DFT results

DD-r2SCANH gives Bi1 Cu1 O8 W2 in P1 a calculated bandgap of 2.47 eV. Measurements on Bi1 Cu1 O8 W2 (P1) find a band gap of 1.8 eV (powder, UV-visible absorption).